Simulation summary

CdCuO6Se2 (space group P21/c)
functional: optB88-vdW
mean atomic volume: 14 A^3/atom
experimental value: volume = 14.13 Å³/atom (293 K, diffraction)

GaTe2Tl (space group I4/mcm)
functional: optB88-vdW
a-axis lattice constant: 8.548 Å
c: 6.939 Å
experimental value: a = 8.429 Å

scheelite F4GdLi
functional: HSEsol
spin magnetic moment of Gd: 6.87 Bohr magnetons

Ba3MgO9Ta2 (space group P-3m1)
functional: r²SCAN0
formation energy per atom: -3.3 eV/atom

titanite-type CaO5Si2 (space group C2/c)
functional: revPBE
compression modulus: 153 GPa
experimental value: bulk modulus = 178.2 GPa (single crystal, single-crystal X-ray diffraction to 5.9 GPa)

cubic O2Zr (space group Fm-3m)
functional: HSE06+D3
a-axis lattice constant: 5.037 Å
experimental value: a = 5.09 Å (cubic fluorite, extrapolated to 0 K)

CoPt3 (space group Pm-3m)
functional: r²SCAN+D3
magnetic moment: 0.8 μB/atom
experimental value: saturation moment per atom = 0.7 μB

minium (O4Pb3)
functional: DFT-PBE
calculated energy gap: 1.1 eV
experimental value: band gap = 2.25 eV (red lead)